DFT results

With rigid-ion Morse (force field), we obtain for SnSi2GeO8 in P2 (remark: doubtful: it relaxed to a cell whose proportions differ from the given one's by over 8%) a G_Hill of 106.2 GPa, a VRH-averaged elastic modulus E of 268.5 GPa, a Γ-point frequency of the computational cell's topmost phonon branch of 970.4 cm-1, a Poisson's ratio νH in the Hill approximation of 0.264, a polycrystalline longitudinal elastic wave velocity vl of 7.897 km s⁻¹ and a transverse elastic wave velocity in the polycrystal of 4.469 km s⁻¹.
With DFT (PBEsol), we obtain for hafnium zirconium titanium oxide (HfZrTi2O8) in Pm, monoclinic a G_Hill of 23.34 GPa, a VRH-averaged elastic modulus E of 59.58 GPa, a ΔE_mix vs. Pmc21 ZrTiO4 and Pmc21 HfTiO4 of 0.117 meV atom⁻¹, a Poisson's ratio νH in the Hill approximation of 0.276, a polycrystalline longitudinal elastic wave velocity vl of 4.505 km s⁻¹ and a transverse elastic wave velocity in the polycrystal of 2.505 km s⁻¹.
Calculations on InGaNAs in R3m with PET-MAD-S 1.6 (machine-learned potential) yield a G_Hill of 21.02 GPa, a VRH-averaged elastic modulus E of 57.76 GPa, a C11 of 84.43 GPa, a C12 of 57.06 GPa, a C13 of 69.45 GPa and a C33 of 178.9 GPa.
Calculations on lanthanum yttrium lutetium oxide (La6YLuO12) in R-3, rhombohedral with MACE-MPA-0 (machine-learned potential) yield a G_Hill of 43.82 GPa, a VRH-averaged elastic modulus E of 116.0 GPa, a C11 of 184.0 GPa, a C12 of 75.07 GPa, a C13 of 87.12 GPa and a C33 of 132.7 GPa.
Calculations on WMoP3As in Cm with PET-OMAD-S (machine-learned potential) yield a G_Hill of 102.8 GPa, a VRH-averaged elastic modulus E of 257.6 GPa and a Poisson's ratio νH in the Hill approximation of 0.253.
Calculations on strontium europium titanium oxide (SrEuTi2O6) in Fm-3m, cubic with SevenNet-l3i5 (machine-learned potential) yield a G_Hill of 97.04 GPa, a VRH-averaged elastic modulus E of 244.9 GPa, a Γ-point frequency of the computational cell's topmost phonon branch of 782.9 cm-1, a Poisson's ratio νH in the Hill approximation of 0.262, a polycrystalline longitudinal elastic wave velocity vl of 7.169 km s⁻¹ and a transverse elastic wave velocity in the polycrystal of 4.071 km s⁻¹.
With DFT (PBEsol), we obtain for zinc-blende mercury(II) telluride (remark: doubtful) a G_Hill of 11.49 GPa, a VRH-averaged elastic modulus E of 31.60 GPa, a C11 of 50.23 GPa, a C12 of 37.96 GPa, a C44 of 17.47 GPa and a Poisson's ratio νH in the Hill approximation of 0.375. When it is measured, the shear modulus is 14.6 GPa (290 K, Hill average from single-crystal stiffnesses), the Young's modulus is 39.4 GPa (290 K, Hill average from single-crystal stiffnesses), the C11 is 54.8 GPa (zincblende, 290 K), the C12 is 38.1 GPa (zincblende, 290 K), the C44 is 20.4 GPa (single crystal, 290 K) and the Poisson's ratio is 0.344 (isotropic average of measured elastic constants).
Calculations on CuInSe2 in Pmn21 with PET-MAD-S 1.6 (machine-learned potential) yield a G_Hill of 19.43 GPa, a VRH-averaged elastic modulus E of 52.22 GPa, a Poisson's ratio νH in the Hill approximation of 0.344, a polycrystalline longitudinal elastic wave velocity vl of 3.795 km s⁻¹, a transverse elastic wave velocity in the polycrystal of 1.852 km s⁻¹ and a Debye temperature (elastic) of 212.8 K. In the lab, CuInSe2 (I-42d) shows a shear modulus of 21.81 GPa (polycrystal, 295 K, from pulse-echo speeds of sound), a Poisson's ratio of 0.35 (polycrystal, 295 K, from pulse-echo speeds of sound) and a transverse speed of sound of 1.982 km/s (polycrystal, 295 K, ultrasonic pulse-echo). In the lab, CuInSe2 (chalcopyrite, I-42d) shows a Young's modulus of 68.8 GPa (ultrasound) and a Debye temperature of 218 K. In the lab, CuInSe2 (diamond-like, I-42d) shows a longitudinal speed of sound of 3.77 km/s (literature experiment).
Calculations on zirconium tin sulfide (ZrSnS4) in Imma, orthorhombic with PET-MAD-S 1.6 (machine-learned potential) yield a G_Hill of 25.85 GPa and a VRH-averaged elastic modulus E of 64.61 GPa.
Calculations on FeCoPt6Ni4 in I4/mmm with MACE-MPA-0 (machine-learned potential) yield a G_Hill of 85.65 GPa, a VRH-averaged elastic modulus E of 226.7 GPa, a Γ-point frequency of the computational cell's topmost phonon branch of 231.1 cm-1, a ΔE_mix vs. P4/mmm CoPt3Ni2 and P4/mmm FePt3Ni2 of -5.327 meV atom⁻¹, a Poisson's ratio νH in the Hill approximation of 0.323 and a polycrystalline longitudinal elastic wave velocity vl of 4.600 km s⁻¹.
With PET-OMat-S (machine-learned potential), we obtain for InGa2Al3As2P4 in Cm, monoclinic a G_Hill of 40.85 GPa, a VRH-averaged elastic modulus E of 102.6 GPa, a Γ-point frequency of the computational cell's topmost phonon branch of 408.8 cm-1 and a ΔE_mix vs. Cm InGa2Al3As6 and Cm InGa2Al3P6 of 2.121 meV atom⁻¹.
Calculations on zinc-blende aluminium arsenide with PET-OMat-S+D3(BJ) (machine-learned potential) yield a G_Hill of 39.60 GPa, a VRH-averaged elastic modulus E of 100.6 GPa, a C11 of 108.4 GPa, a C12 of 55.41 GPa, a C44 of 51.86 GPa and a Poisson's ratio νH in the Hill approximation of 0.271. In experiments on it, the shear modulus is 44 GPa, the Young's modulus is 116 GPa, the C11 is 119.9 GPa (zincblende), the C12 is 57.2 GPa (zinc blende, 300 K), the C44 is 59 GPa and the Poisson's ratio is 0.27.
With PET-OMat-S (machine-learned potential), we obtain for intermetallic CoNi4 in C2/m, monoclinic a G_Hill of 97.99 GPa, a VRH-averaged elastic modulus E of 252.4 GPa, a Poisson's ratio νH in the Hill approximation of 0.288, a polycrystalline longitudinal elastic wave velocity vl of 6.029 km s⁻¹, a transverse elastic wave velocity in the polycrystal of 3.289 km s⁻¹ and a Debye temperature (elastic) of 494.6 K.
With MACE-MPA-0 (machine-learned potential), we obtain for titanium vanadium tantalum oxide (TiV2TaO8) in Pm, monoclinic a G_Hill of 44.87 GPa, a VRH-averaged elastic modulus E of 123.5 GPa, a Γ-point frequency of the computational cell's topmost phonon branch of 739.1 cm-1, a Poisson's ratio νH in the Hill approximation of 0.377, a polycrystalline longitudinal elastic wave velocity vl of 6.300 km s⁻¹ and a transverse elastic wave velocity in the polycrystal of 2.803 km s⁻¹.
Calculations on ordered Ta0.25Nb0.75N in Imm2, orthorhombic with PET-MAD-S 1.6 (machine-learned potential) yield a G_Hill of 208.3 GPa, a VRH-averaged elastic modulus E of 498.8 GPa, a Poisson's ratio νH in the Hill approximation of 0.197, a polycrystalline longitudinal elastic wave velocity vl of 7.497 km s⁻¹, a transverse elastic wave velocity in the polycrystal of 4.606 km s⁻¹ and a Debye temperature (elastic) of 682.5 K.
Calculations on intermetallic MnFeNi2 in Pmmm, orthorhombic with MEAM (force field) yield a G_Hill of 69.28 GPa, a VRH-averaged elastic modulus E of 183.4 GPa, a Poisson's ratio νH in the Hill approximation of 0.324, a polycrystalline longitudinal elastic wave velocity vl of 5.706 km s⁻¹, a transverse elastic wave velocity in the polycrystal of 2.913 km s⁻¹ and a Debye temperature (elastic) of 429.2 K.
With DFT (r2SCAN), we obtain for alpha-Ga2O3 in R-3c a G_Hill of 103.8 GPa, a VRH-averaged elastic modulus E of 271.4 GPa, a C11 of 412.0 GPa, a C12 of 186.6 GPa, a C13 of 137.3 GPa and a C33 of 376.9 GPa. When Ga2O3 (R-3c) is measured, the Young's modulus is 283.4 GPa (film, (0001) face, nanoindentation). When Ga2O3 (β, C2/m) is measured, the shear modulus is 88 GPa (298 K, Voigt average of measured single-crystal stiffnesses).
With PET-OMAD-S (machine-learned potential), we obtain for θ-Al2O3 in C2/m a G_Hill of 103.0 GPa and a VRH-averaged elastic modulus E of 260.9 GPa. Experimentally, Al2O3 (R-3c) has a shear modulus of 165.3 GPa and a Young's modulus of 379 GPa (FP alumina fibre).
Calculations on intermetallic Co2AlPb2 in P-3m1, trigonal with SevenNet-l3i5 (machine-learned potential) yield a G_Hill of 22.41 GPa, a VRH-averaged elastic modulus E of 57.33 GPa, a C11 of 110.2 GPa, a C12 of 34.39 GPa, a C13 of 30.29 GPa and a C33 of 37.85 GPa.
Calculations on Ti2Nb2C3N in I4/mmm, tetragonal with PET-OMat-S (machine-learned potential) yield a G_Hill of 171.9 GPa, a VRH-averaged elastic modulus E of 427.0 GPa, a Γ-point frequency of the computational cell's topmost phonon branch of 696.5 cm-1 and a ΔE_mix vs. P4/mmm TiNbN2 and P4/mmm TiNbC2 of -38.01 meV atom⁻¹.
With SevenNet-0 (machine-learned potential), we obtain for tantalum niobium chromium nitride (Ta3NbCr2N6) in P3, trigonal a G_Hill of 58.29 GPa, a VRH-averaged elastic modulus E of 161.2 GPa, a Γ-point frequency of the computational cell's topmost phonon branch of 659.4 cm-1 and a ΔE_mix vs. P-6 TaNbN2 and P-6 TaCrN2 of -9.190 meV atom⁻¹.
Calculations on Hf4TaVNb2N8 in Fmm2, orthorhombic with MACE-MPA-0 (machine-learned potential) yield a G_Hill of 150.8 GPa, a VRH-averaged elastic modulus E of 383.6 GPa, a Γ-point frequency of the computational cell's topmost phonon branch of 605.8 cm-1, a ΔE_mix vs. Pmm2 Hf2TaNbN4 and Pmm2 Hf2VNbN4 of -0.457 meV atom⁻¹, a Poisson's ratio νH in the Hill approximation of 0.272 and a polycrystalline longitudinal elastic wave velocity vl of 6.413 km s⁻¹.
With DFT (PBE), we obtain for NaLiTaNbO6 in R3, rhombohedral a G_Hill of 33.36 GPa, a VRH-averaged elastic modulus E of 83.95 GPa, a C11 of 207.2 GPa, a C12 of 99.08 GPa, a C13 of 13.81 GPa and a C33 of 41.56 GPa.
With DFT (PBEsol), we obtain for scandium indium oxide (ScInO3) in R3c, rhombohedral a G_Hill of 70.87 GPa, a VRH-averaged elastic modulus E of 187.9 GPa, a C11 of 299.0 GPa, a C12 of 158.6 GPa and a C13 of 123.4 GPa.